DFT results

Within GW (G0W0 from r²SCAN), LaTaO4 [I41/a] is found to have a calculated min. direct gap of 6.982 eV.

CuAu-ordered Ga$_{0.5}$Al$_{0.5}$N was studied in mTASK, where its calculated min. direct gap equals 4.070 eV.

In2Al3P4Sb [R3m] was studied in HSE06, where its calculated min. direct gap equals 1.290 eV.

Within HSE06+D3(BJ), AuGaTe2 [P1] is found to have a calculated min. direct gap of 1.342 eV.

monoclinic selenious anhydride [C2/c] was studied in r²SCAN+D3(BJ) (remark: doubtful: it relaxed to a cell whose proportions differ from the given one's by over 8%), where its calculated min. direct gap equals 3.809 eV.

monoclinic Cd$_2$SrRb$_2$S$_4$ [C2/m] ((001) biaxial strain, ε = -1%) was studied in TM, where its calculated min. direct gap equals 1.866 eV.

tetragonal ordered Zn$_{0.4}$Hg$_{0.6}$Te [I$\bar{4}$m2] was studied in B3PW91, where its calculated min. direct gap equals 0.899 eV.

Within HSE06, tetragonal CdAg$_2$O$_4$ [I4$_1$/a] is found to have a calculated min. direct gap of 2.124 eV.

When BaSi2 (Pnma) is measured, the smallest direct gap is 1.39 eV (film, 500 nm, 295 K, direct absorption edge from photocurrent spectrum). orthorhombic barium silicide (uniaxial [010] strain of -2%) was studied in GGA-PBEsol, where its calculated min. direct gap equals 0.738 eV.

Within r²SCAN+D3(BJ), trigonal Sn$_4$GeS$_4$Se$_6$ [P3m1] is found to have a calculated min. direct gap of 0.723 eV.

cubic GaPdZrLi [F$\bar{4}$3m] was studied in SCAN, where its calculated min. direct gap equals 1.450 eV.

MgAs2 [I4122] (on the lattice of CdAs2) was studied in B1WC, where its calculated min. direct gap equals 1.449 eV.

Within HSE06, rhombohedral GaBAs$_2$ [R3m] is found to have a calculated min. direct gap of 1.138 eV.

Within revM06, monoclinic HgPbBaO$_2$Br$_2$ [Cm] is found to have a calculated min. direct gap of 5.568 eV.

zincblende Si$_{0.5}$Ge$_{0.5}$ ([110] axis strained by +2.25%, remaining dimensions unchanged) was studied in HSE06, where its calculated min. direct gap equals 2.127 eV, its strain energy per atom equals 5.780 meV per atom and its axial stress under uniaxial loading (tensile positive) equals 3.774 GPa.

trigonal Nb$_2$SrBa$_3$O$_9$ [P$\bar{3}$m1] was studied in DD-RSH-CAM, where its calculated min. direct gap equals 5.926 eV.

monoclinic Al$_3$P$_2$Sb [Cm] was studied in HSE06, where its calculated min. direct gap equals 1.489 eV.

In3GaSe4 [R3m] (+3% biaxial strain in the (0001) plane) was studied in MS-PBEl, where its calculated min. direct gap equals 0.157 eV.

Within LDA, tetragonal SnCdK$_2$S$_4$ [I$\bar{4}$2m] ((110) biaxial strain, ε = +1.5%) is found to have a calculated min. direct gap of 2.111 eV.

In experiments on unstrained Ca3SiO (Imma), the band gap is 0.87 eV (powder, diffuse reflectance). orthorhombic Ca$_3$SiO [Imma] ((001) biaxial strain, ε = -1%) was studied in HSE06, where its calculated min. direct gap equals 0.534 eV, its strain energy per atom equals 1.954 meV per atom and its average in-plane normal stress (+ tensile, − compressive) equals -1.525 GPa.

Within HSE06, orthorhombic PtRb$_2$Se$_2$ [Immm] ((100) biaxial strain, ε = +2.4%) is found to have a calculated min. direct gap of 2.621 eV, a strain energy per atom of 5.428 meV per atom and an average in-plane normal stress (+ tensile, − compressive) of 1.192 GPa.

In3AlP2As2 [R3m] (on the lattice of Ga3AlP2As2) was studied in TASK, where its calculated min. direct gap equals 2.558 eV.

Within revPBE0, GaO [Imm2] (-1% uniaxial strain along [010]) is found to have a calculated min. direct gap of 3.603 eV.

Within HLE16, orthorhombic GaLiSeS [I2$_1$2$_1$2$_1$] ((001) biaxial strain, ε = +1.5%) is found to have a calculated min. direct gap of 3.365 eV.